First-principles data

We ran PET-OMat-S (machine-learned potential) on AuCu3-type PuAl3 and found that its bulk modulus is 71 GPa.
When GaAl3P2Sb2 (Cm) (+3% (001) biaxial strain, out-of-plane dimension fixed) is calculated with r2SCAN, the energy relative to the unstrained cell is 21.39 meV/atom and the mean in-plane stress, positive in tension is 4.348 GPa.
When FeCo2Sn (P4/mmm) is calculated with OFR2 (remark: doubtful: it includes the strain energy of another functional's geometry), the formation energy is 0.03 eV/atom.
We ran BEEF-vdW on Fe4CoPb2 (R-3m) and found that its theoretical band gap is 0.00 eV.
When CoAg7 (Fm-3m) is calculated with r2SCAN (remark: not the ground state), the volume is 16.8 Å³/atom.
When PCl5 (P4/nmm) is calculated with HSE06+D3(BJ), the theoretical smallest direct gap is 2.563 eV.
We ran HISS on FeCo4Mn (P6/mmm) and found that its theoretical band gap is 0.00 eV.
When CsHTe (P21/m) is calculated with HSE06, the theoretical band gap is 3.39 eV.
We ran LDA on YSn2 (Cmcm) and found that its volume is 24.8 Å³/atom.
When InGa6As6Sb (R3m) (at 6 GPa) is calculated with PET-OMat-S (machine-learned potential), the volume is 23.3 Å³/atom.
We ran PBEsol+DMFT on Fe4Mn3Ni (Pmmm) and found that its largest lasting moment of a d shell in the paramagnet is 1.968 μB and its largest instantaneous moment of a d shell is 2.697 μB.
We ran SCC-DFTB+LJ (tight binding) on C4H6 (C2/m) ((001) plane strained biaxially by -1.5%) (remark: doubtful) and found that its electron effective mass is 3.67 m_e.
We ran optPBE-vdW on CO (Fm-3m) and found that its bulk modulus is 163 GPa. Experimentally, CO (P63/mmc) has a bulk modulus of 1.338 GPa (single crystal, 67.6 K, adiabatic).
We ran PET-OMat-S (machine-learned potential) on Ag7Pb (Fm-3m) and found that its formation energy is 0.05 eV/atom.
When ZrPt5Cu2 (I4/mmm) is calculated with EAM (force field), the volume is 14.9 Å³/atom.
When UCu2Si2 (P4/nmm) (+3% (100) biaxial strain, out-of-plane dimension fixed) is calculated with HSE06, the theoretical band gap is 0.00 eV. Experimentally, unstrained UCu2Si2 (I4/mmm) has a band gap of 0 eV (a metal, no gap).
When AgAuNiSb (P3m1) is calculated with HSE06 (remark: doubtful: the cell is unstable against strain in DFT), the elastic constant C11 is 94.59 GPa, the elastic constant C12 is 84.14 GPa, the elastic constant C13 is 70.16 GPa, the elastic constant C33 is 91.61 GPa and the elastic constant C44 is -323.5 GPa.
When Ta3W13 (Amm2) (at 7.5 GPa) is calculated with r2SCAN, the longest distance from Ta to its first shell of neighbours is 2.777 Å and the change in volume is -2.396 %.
We ran r2SCAN on HfZrN2 (P-6m2) (started as P3m1) and found that its formation energy is -1.96 eV/atom.
When C10H14O4Pt (P-1) (at 4 GPa) is calculated with HSE06+D3(BJ) (remark: doubtful), the electron effective mass is 2.14 m_e.
When ScSi2 (I4/mmm) is calculated with sX-LDA, the theoretical band gap is 0.00 eV.
We ran HSE06@PBE on KAuCl4 (P21/c) and found that its theoretical smallest direct gap is 2.737 eV.
When NaInGeS4 (I-4) is calculated with MACE-MPA-0+D3(BJ) (machine-learned potential), the volume is 25.8 Å³/atom.
When Nb3W5 (Im-3m) (-2.4% biaxial strain in the (001) plane) is calculated with MS-PBEl, the density of states within about 0.2 eV of the Fermi level is 0.453 states/eV per atom.